## chalcopyrite ZnSnAs2, +1.5% equibiaxial strain in (001)
HSE06 results
(001) out-of-plane strain: -1.423 %

## Ba2FePtO6 (space group Fm-3m), +1.6% biaxial strain in the (110) plane
r2SCAN results
crystallographic density Dx: 7.755 g/cc
⟨dNN⟩: 2.177 Å
distance from oxygen to the closest atom in its first coordination shell: 2.016 Å
longest O–X distance (X = first-shell neighbor): 2.065 Å
(110) out-of-plane strain: -1.151 %

## Hf5Hg4Al (space group P4/mmm)
HSE06 results
volume per atom: 20.3 Å³/atom

## MoPt5Cu4 (space group P4/mmm)
EAM (force field) results
modulus of rigidity (Hill average): 49.58 GPa
VRH-averaged elastic modulus E: 137.1 GPa
elastic stiffness c11: 293.2 GPa
elastic stiffness c12: 126.8 GPa
elastic stiffness c13: 177.0 GPa
elastic stiffness c33: 210.9 GPa

## ordered LiVSe1.5S0.5 (space group P3m1)
r2SCAN results
bulk modulus K: 72 GPa

## Zr2AgGa3 (space group R-3m)
WC results
DOS within ~0.2 eV of EF: 0.566 states/eV per atom

## YNbSe4 (space group I41/a), under 4 GPa
PBEsol results
volume per atom: 23.7 Å³/atom

## C20H8Se2 (space group P21/c)
r²SCAN+D3(BJ)-ATM results
volume per atom: 11.0 Å³/atom

## ScZr5 (space group Cm), under 2 GPa
PBEsol results
calculated bandgap energy: 0.00 eV

## MgV2O6 (space group C2/m)
PET-MAD-S 1.6 (machine-learned potential) results
volume per atom: 13.2 Å³/atom
observed: volume 11.28 Å³/atom (diffraction)

## Cu2Hf3Si4 (space group C2/m)
r2SCAN results
formation energy per atom: -0.56 eV atom⁻¹

## NbAu2 (space group P6/mmm), -3% equibiaxial strain in (11-20)
rev-vdW-DF2 results
remark: doubtful
average band velocity magnitude at EF: 5.584 10⁵ m/s